How well do first-principles methods describe C10H19NO6 (P1)?

Volume. Experiment gives 7.78 Å³/atom (120 K, diffraction). Calculations give 7.46 Å³/atom with r²SCAN+rVV10.